DFT results

Task: estimate the PBEsol result for tetragonal ScTi2InN (space group P4/mmm, #123).
Answer: V/N 15 Å^3/atom

Q: What does SOGGA11-X give for CsCl-type SrS?
A: The calculated bandgap energy is 4.4 eV.
Measurements on SrS (Fm-3m) find a band gap of 4.1 eV.

Task: estimate the PET-OMat-S (machine-learned potential) result for La3Pb7 (space group Cmmm).
Answer: V/N 31 Å^3/atom

Q: What does HSE06+D3(BJ) give for triclinic C5H4N2O3S2 (space group P-1, #2) (at 0.5 GPa)?
A: The calculated direct gap Eg,dir is 3.291 eV.

Task: estimate the rVV10 result for tetragonal Hf4Ta4TeSe3 (space group I4mm, #107).
Answer: single-crystal elastic constant C44 24.63 GPa, νH 0.228, longitudinal sound speed in the polycrystalline material 3.143 km s⁻¹, polycrystalline shear wave velocity 1.865 km s⁻¹ and ΘD (elastic) 220.6 K

Task: estimate the PBEsol result for trigonal PtAuSb2 (space group P-3m1, #164).
Answer: V/N 22 Å^3/atom

Q: What does r2SCAN give for monoclinic Ba2Mg2AgAu3Zn2 (space group C2, #5)?
A: The V/N is 24 Å^3/atom.

Task: estimate the rSCAN result for hexagonal Sc3O (space group P6_322, #182).
Answer: near-Fermi-level density of states (DOS, window half-width ≈ 0.2 eV) 1.270 states/eV per atom

Task: estimate the HSE06 result for tetragonal LiAlS2 (space group I-42d, #122).
Answer: calculated bandgap energy 4.6 eV

Task: estimate the RPA@r²SCAN result for trigonal SrBa2As2 (space group P-3m1, #164).
Answer: ΔHf -1.2 eV per atom

Q: What does optB86b-vdW give for tetragonal Cu2MnGeS4 (space group I-42m, #121)?
A: The maximum local spin moment is 4.167 μ_B.
Experimentally, Cu2MnGeS4 (Pmn21) has an ordered moment of 4.3 μB (for Mn, neutron diffraction).

Task: estimate the r2SCAN result for tetragonal RuPt2Ni2Co5 (space group P4mm, #99).
Answer: total magnetic moment per atom 1.4 μB/atom

Task: estimate the HSE06 result for triclinic Ca2LaRuO6 (space group P-1, #2) (remark: doubtful).
Answer: total magnetic moment per atom 0.3 μB/atom

Q: What does HISS give for C14 TiCr2 (-1% biaxial strain in the (0001) plane)?
A: The V/N is 13 Å^3/atom.
In experiments on unstrained TiCr2 (P63/mmc), the volume is 14.05 Å³/atom (diffraction).

Task: estimate the PET-MAD-S 1.6 (machine-learned potential) result for orthorhombic CaRhInSn (space group Cmc2_1, #36) (at 2 GPa).
Answer: arithmetic mean of the Voigt and Reuss shear moduli 30.73 GPa, E_VRH 81.75 GPa, νH 0.330, longitudinal sound speed in the polycrystalline material 4.083 km s⁻¹, polycrystalline shear wave velocity 2.056 km s⁻¹ and ΘD (elastic) 246.8 K

Task: estimate the PBE0 result for orthorhombic Zn2PN3 (space group Cmc2_1, #36).
Answer: calculated direct gap Eg,dir 5.723 eV